Computed values

PET-OMAD-S (machine-learned potential) gives InGa2AlP4 (P-4m2) a volume of 21.5 Å³/atom.

vdW-DF-cx gives SnTa6Sb (#200) (remark: doubtful: it includes the strain energy of another functional's geometry) an energy of mixing from Ta3Sb and Ta3Sn in the Pm-3n structure of -4.409 meV/atom.

GW (G0W0@PBE) gives B1 CaTe (-3% biaxial strain parallel to (111)) a calculated band gap of 2.44 eV. Experimentally, unstrained CaTe (Fm-3m) has an optical gap of 4.1 eV.

LDA predicts that AlCuTe2 (#122) has a volume of 26.1 Å³/atom.

PBEsol on HSE06 bands + SOC predicts that ordered ZnS0.5Se0.5 (#156) has an electron mobility at 300 K (mean over directions) of 492.9 cm²/(V s), an electron mobility at 300 K (in the basal plane) of 486.3 cm²/(V s), an electron mobility at 300 K (along c) of 506.2 cm²/(V s), an electron mobility at 300 K (in the strained plane, on average) of 486.3 cm²/(V s), an electron mobility at 300 K (normal to the strained plane) of 506.2 cm²/(V s) and a hole mobility at 300 K (mean over directions) of 76.32 cm²/(V s).

HSEsol gives ZnTe a calculated smallest direct gap of 2.146 eV. As measured, it has a band gap of 2.26 eV (cubic, 300 K).

PBE gives Zn2SeO (#115) a calculated band gap of 0.00 eV.

PBEsol predicts that GaP has a volume of 20.1 Å³/atom. Experimentally, GaP (F-43m) has a volume of 20.24 Å³/atom (diffraction).

PBE predicts that B2 AlIr (#221) has a Drude plasma energy (mean over directions) of 4.393 eV and a resistivity times mean free path, ρλ (mean over directions) of 22.80 10⁻¹⁶ Ω m².

PBE+SOC predicts that AlPt (#141) has a density of states within about 0.2 eV of the Fermi level of 0.201 states/eV per atom and a mean Fermi velocity of 9.437 10⁵ m/s.

PET-OMAD-S (machine-learned potential) predicts that A15 HgTi3 has a volume of 16.8 Å³/atom. As measured, it has a volume of 17.44 Å³/atom (diffraction).

EAM (force field) gives AgCuPt2 (#123) a shear modulus (Hill average) of 66.40 GPa, a Young's modulus (Hill average) of 180.6 GPa, an elastic constant C11 of 264.1 GPa, an elastic constant C12 of 186.4 GPa, an elastic constant C13 of 188.1 GPa and an elastic constant C33 of 280.5 GPa.

r2SCAN0 gives B3 BeS (uniaxial [111] strain of +3%) a calculated band gap of 4.96 eV. Experiment gives unstrained BeS (F-43m) a band gap of 5.5 eV.

PBEsol gives WAlCO (#156) (remark: without LO-TO splitting) a highest zone-center phonon frequency of 856 cm-1.

HSE06 predicts that half-Heusler HfNiSn (F-43m) (+2.4% biaxial strain in the (001) plane) has a calculated smallest direct gap of 1.321 eV.

PBEsol on HSE06 bands + SOC predicts that GaSc2N3 (#139) (uniaxial [001] strain of -1.5%) has an electron mobility at 300 K (mean over directions) of 185.4 cm²/(V s), an electron mobility at 300 K (along the stress) of 21.30 cm²/(V s), an electron mobility at 300 K (across the stress, on average) of 267.4 cm²/(V s), a hole mobility at 300 K (mean over directions) of 132.5 cm²/(V s), a hole mobility at 300 K (along the stress) of 83.17 cm²/(V s) and a hole mobility at 300 K (across the stress, on average) of 157.2 cm²/(V s).